Simulation summary

Calculations on InGaBP3 (space group Imm2) with r²SCAN yield a mean atomic volume of 19 Å^3/atom. Calculations on half-Heusler LiInGe with r²SCAN yield a mean atomic volume of 21 Å^3/atom. With r²SCAN, we obtain for C2 Mo1 W1 (space group P-6m2) a mean atomic volume of 10 Å^3/atom. As measured, Au1 K3 O1 (Pm-3m) has a volume of 28.78 Å³/atom (diffraction). Calculations on Au1 K3 O1 (space group Pm-3m) with GGA-PBEsol yield a mean atomic volume of 28 Å^3/atom. In the lab, unstrained SnO2 (P42/mnm) shows a volume of 11.92 Å³/atom (diffraction). Calculations on tetragonal rutile SnO2 ((001) plane strained biaxially by -2%) with GGA-PBEsol yield a mean atomic volume of 12 Å^3/atom. Experiment gives Li (Im-3m) a volume of 21.61 Å³/atom (293 K, diffraction). With GGA-PBEsol, we obtain for Li (space group Im-3m) (started as bcc) a mean atomic volume of 20 Å^3/atom. Calculations on MAX-phase Nb2GaC with PET-OMat-S (machine-learned potential) yield a mean atomic volume of 15 Å^3/atom. With GGA-PBEsol, we obtain for Ca3 Cd2 Hg1 (space group P-3m1) a mean atomic volume of 26 Å^3/atom. As measured, Ta2C (P-3m1) has a volume of 13.77 Å³/atom (293 K, diffraction). With RPBE, we obtain for alpha-Ta2C (space group P-3m1) a mean atomic volume of 14 Å^3/atom. Calculations on zinc-blende BeSe (space group F-43m) with GGA-PBE yield a mean atomic volume of 17 Å^3/atom. With GGA-PBEsol, we obtain for Sc3AlN4 (space group I4/mmm) a mean atomic volume of 11 Å^3/atom. With DFT-LDA, we obtain for Au2 Cu1 In1 (space group P3m1) a mean atomic volume of 17 Å^3/atom. Measurements on TiO2 (P42/mnm) find a volume of 10.41 Å³/atom (diffraction). Calculations on TiO2(B) (space group C2/m) with Buckingham (force field) yield a mean atomic volume of 12 Å^3/atom. Experiment gives ZrH2 (I4/mmm) a volume of 9.13 Å³/atom (diffraction). Calculations on epsilon-ZrH2 (space group I4/mmm) with GGA-PBEsol yield a mean atomic volume of 9 Å^3/atom. Calculations on Cu2 La1 Si2 (space group I4/mmm) with GGA-PBE yield a mean atomic volume of 17 Å^3/atom. As measured, unstrained Al (Fm-3m) has a volume of 16.41 Å³/atom (diffraction). Calculations on Al (space group Fm-3m) ((110) plane strained biaxially by -0.5%) with PBE+D3(BJ) (remark: doubtful: the k-mesh, or the interpolation on it, may be too coarse) yield a mean atomic volume of 16 Å^3/atom.